Computed values

BCu2InSe4 (No. 82) / G0W0 with the Wannier-Mott model (from r2SCAN) (remark: with the binding by the Wannier-Mott model) / calculated G0W0+BSE optical gap: 1.28 eV / lowest direct exciton energy (G0W0+BSE): 1.28 eV
AlN (No. 216) / G0W0 with the Bethe-Salpeter equation (from r2SCAN) (remark: estimated for the indirect exciton, with the direct one at 6.08 eV) / calculated G0W0+BSE optical gap: 5.13 eV [experimental value: band gap 5.34 eV (zincblende)]
PbSb2O6-type SrSb2O6 (P-31m) / G0W0 with the Bethe-Salpeter equation (from r2SCAN) (remark: estimated for the indirect exciton, with the direct one at 5.46 eV) / calculated G0W0+BSE optical gap: 5.20 eV [experimental value: band gap 5.0 eV (powder, optical)]
BaBi2O6 (No. 162) / G0W0 with the Bethe-Salpeter equation (from r2SCAN) / calculated G0W0+BSE optical gap: 2.90 eV / lowest direct exciton energy (G0W0+BSE): 2.96 eV / calculated exciton binding energy Eb accounted for in the optical band gap: 0.44 eV [experimental value: optical gap 1.93 eV (diffuse reflectance)]
ilmenite-type GeMgO3 (No. 148) / G0W0 with the Bethe-Salpeter equation (from r2SCAN) (remark: estimated for the indirect exciton, with the direct one at 6.81 eV) / calculated G0W0+BSE optical gap: 6.67 eV [experimental value: GeMgO3 (Pbca): optical gap 5.68 eV (polycrystal, 295 K, diffuse reflectance)]
Ge2K2O6Zn (No. 20) / G0W0 with the Bethe-Salpeter equation (from r2SCAN) / calculated G0W0+BSE optical gap: 5.30 eV / lowest direct exciton energy (G0W0+BSE): 5.30 eV / calculated exciton binding energy Eb accounted for in the optical band gap: 0.65 eV
Be2Se3Zn (No. 9) / G0W0 with the Wannier-Mott model (from r2SCAN) (remark: estimated for the indirect exciton, with the direct one at 4.30 eV, and with the binding by the Wannier-Mott model) / calculated G0W0+BSE optical gap: 4.04 eV
SeO2 (P42/mbc) / G0W0 with the Bethe-Salpeter equation (from r2SCAN) (remark: estimated for the indirect exciton, with the direct one at 5.08 eV) / calculated G0W0+BSE optical gap: 4.80 eV